Computed values

r²SCAN predicts that ZrNbRuC [P6_3mc] has a bulk resistivity at room temperature of 67.4 μΩ-cm. GGA-PBEsol predicts that La4O4TeS [Cmmm] (-0.8% biaxial strain in the (100) plane) has a strain energy per atom of 1.232 meV per atom and a ⟨σ∥⟩ (tension positive) of -1.221 GPa. HSE predicts that AgBC4N4 [P-43m] (+2.25% uniaxial strain along [111]) has a calculated Eg of 5.97 eV. HSE predicts that delafossite ScCuO2 [R-3m] has an average volume per atom of 12.8 Å3/atom. As measured, ScCuO2 (R-3m) has a volume of 12.75 Å³/atom (diffraction). SevenNet-l3i5 (machine-learned potential) predicts that Ta7Mo [Cmmm] has a lowest zone-center optical phonon frequency (negative if imaginary) of 75.10 1/cm. PET-OMat-S (machine-learned potential) predicts that Hf3TiC4 [I4/mmm] has an enthalpy of formation of -0.93 eV per atom. PET-OMAD-S (machine-learned potential) predicts that PtCu3 [Cmmm] has a Voigt–Reuss–Hill shear modulus of 60.33 GPa, a Young's modulus (Voigt–Reuss–Hill average) of 162.9 GPa, a Voigt-Reuss-Hill Poisson ratio ν_VRH of 0.351, a polycrystalline P-wave velocity of 4.511 km s⁻¹, a transverse wave speed cT in a polycrystalline solid of 2.164 km s⁻¹ and an elastic Debye temperature θD of 312.7 K. CHGNet 0.3.0 (machine-learned potential) gives anatase titania (under +1.5% shear between [001] and [100]) a strain energy per atom of 0.238 meV per atom and a τ of 0.485 GPa. OFR2 gives Zr2VC3 [P4/mmm] (on the lattice of Ta2VC3) a DOS near EF (about ±0.4 eV) of 0.343 states/eV per atom. DFT-LDA predicts that NiWSe4 [P2/c] has an average volume per atom of 18.3 Å3/atom. r²SCAN gives RbPbSbBr2Cl4 [C2] an enthalpy of formation of -1.35 eV per atom. PET-OMat-S (machine-learned potential) predicts that YFe2Ga2C [P4/mmm] has a lowest zone-center optical phonon frequency (negative if imaginary) of 148.2 1/cm. GGA-PBEsol gives AgGaGeO4 [I-4] an enthalpy of formation of -1.39 eV per atom. rev-vdW-DF2 gives Si5GeSn4 [R3m] (at 1 GPa) a DOS near EF (about ±0.2 eV) of 0.029 states/eV per atom. AFQMC gives BaCaBiSbO6 [R3] a cohesive energy of the solid of 4.775 eV per atom. PET-OMAD-S (machine-learned potential) predicts that IrAsTe [P2_13] has a Voigt–Reuss–Hill shear modulus of 82.21 GPa, a Young's modulus (Voigt–Reuss–Hill average) of 206.8 GPa, an elastic modulus C11 of 279.2 GPa, an elastic modulus C12 of 74.07 GPa, an elastic modulus C44 of 70.86 GPa and a Voigt-Reuss-Hill Poisson ratio ν_VRH of 0.258. MACE-MPA-0 (machine-learned potential) predicts that Mn6AlGa2Si3 [Immm] has an average volume per atom of 12.6 Å3/atom. r2SCAN+rVV10 gives MnSnF6 [R-3] (remark: not the ground state; doubtful: it includes the strain energy of another functional's geometry) an enthalpy of formation of -2.86 eV per atom. GGA-PBEsol gives B2 VRu [Pm-3m] (-3% isotropic strain within the (111) plane) an average volume per atom of 12.7 Å3/atom. Measurements on unstrained VRu (Pm-3m) find a volume of 13.37 Å³/atom (diffraction). GGA-PBEsol gives MgSnO3 [R32] a calculated Eg of 2.30 eV. Experiment gives MgSnO3 (phase not stated) an optical gap of 3.38 eV (film, direct allowed, spray-deposited from 1:1 Mg:Sn solution, annealed at 500 C, Tauc plot). HSE predicts that ZrTaNb2N4 [Pmm2] has a calculated Eg of 0.00 eV. PET-OMat-S (machine-learned potential) predicts that ZrAuGa2 [P4/mmm] has an average volume per atom of 17.8 Å3/atom. r2SCAN+rVV10 gives GeNb3C3Sn [Pmm2] (+1% biaxial strain in the (001) plane) a distance from C to its farthest first-shell neighbor of 2.180 Å and a perpendicular strain ε⊥ along the (001) normal of -1.282 %. r2SCAN-L predicts that Ru2Al3 [P-3m1] has a DOS near EF (about ±0.2 eV) of 0.383 states/eV per atom. WC gives Li2ScRhO4 [P2/m] a directionally averaged hole effective mass (harmonic mean) of 1.967 m_e. HSE predicts that AlGe2Sb [I-42d] (+0.8% biaxial strain in the (001) plane) has a lowest zone-center optical phonon frequency (negative if imaginary) of 69.09 1/cm. DFT-LDA gives AlB3N4 [P-43m] (uniaxial [111] strain of +1.5%) an average volume per atom of 6.9 Å3/atom. HSE12s gives Ti2Co2Al [Immm] a DOS near EF (about ±0.2 eV) of 0.407 states/eV per atom. r²SCAN gives Pd9AlIn2 [Immm] (+0.8% isotropic strain within the (001) plane) a DOS near EF (about ±0.4 eV) of 0.467 states/eV per atom, a strain energy per atom of 1.069 meV per atom and a ⟨σ∥⟩ (tension positive) of 1.262 GPa. HSE predicts that Li2InGaSe4 [I-4] (external pressure of 1.5 GPa) has a calculated Eg (direct) of 2.957 eV. MACE-MPA-0+D3(BJ) (machine-learned potential) gives Rb2ThAu2S4 [C2/m] a Voigt–Reuss–Hill shear modulus of 17.91 GPa, a Young's modulus (Voigt–Reuss–Hill average) of 46.08 GPa, a Voigt-Reuss-Hill Poisson ratio ν_VRH of 0.286, a polycrystalline P-wave velocity of 2.996 km s⁻¹, a transverse wave speed cT in a polycrystalline solid of 1.639 km s⁻¹ and an elastic Debye temperature θD of 184.6 K. PET-OMat-S+D3(BJ) (machine-learned potential) gives CsAlSi [P6_3/mmc] an average volume per atom of 31.9 Å3/atom.